Computed values

Crystal, Space group, Case, Functional, Remark, Result, measured
ZnMg2O3, "I4/mmm, no. 139", at 8 GPa, DFT-r2SCAN, -, mean lattice thermal conductivity at 300 K 30.47 W/(m K); lattice thermal conductivity across the c axis at 300 K 34.69 W/(m K); mean lattice thermal conductivity at 300 K with a single isotope of each element 31.90 W/(m K), -
BC8 Si, -, -, PET-MAD-S 1.6 (machine-learned potential), -, volume 18.4 Å³/atom, volume = 18.26 Å³/atom (diffraction)
La3Sb2S, P-3m1, -, r²SCAN+SOC, -, volume 31.9 Å³/atom, -
Pt2Cu3Ag3, Fmmm, -, PET-OMAD-S (machine-learned potential), -, volume 14.3 Å³/atom, -
OsHBr6, "C2/m, no. 12", at 8 GPa, r²SCAN+D3(BJ), -, volume 21.0 Å³/atom, -
TaAlGe, "P4/nmm, no. 129", -, DFT-PBEsol, -, calculated band gap 0.00 eV, -
GaAlNAs, P3m1, at 6 GPa, DFT-HSE06, -, calculated band gap 0.00 eV, -
ScAu2Cd, Fm-3m, on the lattice of CeAu2Cd, DFT-PBEsol, -, mean distance to the nearest neighbour 3.021 Å; mean distance from the Sc site to its 8 nearest neighbours 3.021 Å, -
ordered In0.8Al0.2Sb0.6As0.4, "Imm2, no. 44", at the lattice parameters of Ga4AlSb3As2, DFT-r2SCAN, -, mean distance to the nearest neighbour 2.518 Å; mean distance from the In site to its 4 nearest neighbours 2.596 Å, -
Zr2TiCu, P4/mmm, -, SevenNet-0 (machine-learned potential), doubtful: it relaxed to a cell whose proportions differ from the given one's by over 8%, elastic constant C44 27.76 GPa; Poisson's ratio (Hill average) 0.417; longitudinal speed of sound in a polycrystal 4.702 km/s; transverse speed of sound in a polycrystal 1.773 km/s; elastic Debye temperature 223.8 K, -
AgBC4N4, "P-43m, no. 215", -, PET-OMat-S (machine-learned potential), -, formation energy 0.19 eV/atom, -
ordered Cs0.5K0.5Se0.5S0.5, "P3m1, no. 156", -, SCAN, -, formation energy -1.12 eV/atom, -
ordered NaInSe1.5Te0.5, "C2, no. 5", -, r²SCAN+D3(BJ)-ATM, -, volume 31.3 Å³/atom, -
Sn2NiInPd, "P3m1, no. 156", -, WC, -, density of states within about 0.2 eV of the Fermi level 0.513 states/eV per atom, -
VMoS4, "P2/m, no. 10", -, AM05+SOC, -, density of states within about 0.2 eV of the Fermi level 0.589 states/eV per atom, -
AgAl, Cmcm, -, PET-OMAD-S (machine-learned potential), -, volume 16.4 Å³/atom, AgAl (R-3m): volume = 17.18 Å³/atom (diffraction)
LaCaSe2, "R-3m, no. 166", -, r²SCAN+SOC, -, formation energy -2.24 eV/atom, -
ZrTl2Cl4IBr, "Cm, no. 8", +1.5% biaxial strain parallel to (001), vdW-DF3-opt1, -, volume 30.2 Å³/atom, -
CuAgHf2, "P4mm, no. 99", -, DFT-PBEsol, -, lowest optical phonon at the zone centre (negative if imaginary) 116.2 cm⁻¹; resistivity from phonons at 300 K (in the basal plane) 14.32 μΩ cm; resistivity from phonons at 300 K (along c) 18.90 μΩ cm; electron-phonon coupling constant λ 0.290; electrons' mean free path at 300 K 8.250 nm, -
Bi2AgAu3, "I4/mmm, no. 139", -, optB88-vdW, -, formation energy 0.12 eV/atom, -
ordered Mg0.75Hg0.25O, "Pmmm, no. 47", -, r²SCAN0, -, calculated smallest direct gap 3.873 eV, -
Mg3Sr2O5, "Immm, no. 71", under uniaxial strain of +1.6% in the [001] direction, DFT-PBEsol, -, "energy relative to the unstrained cell 1.876 meV/atom; uniaxial stress, positive in tension 2.881 GPa", -
Zr2MoN, "Immm, no. 71", -, rev-vdW-DF2, -, density of states within about 0.2 eV of the Fermi level 0.731 states/eV per atom; mean Fermi velocity 3.046 10⁵ m/s, -
InS, "C2/m, no. 12", -, rVV10, -, volume 26.9 Å³/atom, InS (Pnnm): volume = 23.29 Å³/atom (diffraction)
GaCa3O, "Pm-3m, no. 221", -0.8% biaxial strain parallel to (001), r²SCAN+rVV10, "doubtful: the k-mesh, or the interpolation on it, may be too coarse", volume 21.5 Å³/atom, -
Ca3PdAl3Ge2, P-62m, -, DFT-r2SCAN, -, volume 20.4 Å³/atom, -
Zn2Cd2CaS5, "R3m, no. 160", -, DFT-r2SCAN, -, volume 23.9 Å³/atom, -
CdCa2SeO6, "R-3, no. 148", -, DFT-PBEsol, -, formation energy -1.82 eV/atom, -
Sn2PbMgTe4, "P2/m, no. 10", +1.5% biaxial strain parallel to (001), DFT-PBEsol, -, "energy relative to the unstrained cell 2.470 meV/atom; mean in-plane stress, positive in tension 0.859 GPa", -
MgCdHg2Se4, Pm, -, DFT (LDA), doubtful: the gap is so narrow that the bands may be crossed or inverted, calculated band gap 0.10 eV, -
SrNa6F8, R-3, -, DFT-r2SCAN, -, formation energy -3.10 eV/atom, -
Al2O3, "Cmc21, no. 36", "+3% biaxial strain parallel to (001), zero out-of-plane strain", DFT-HSE06, -, calculated band gap 5.63 eV, unstrained Al2O3 (phase not stated): band gap = 8.7 eV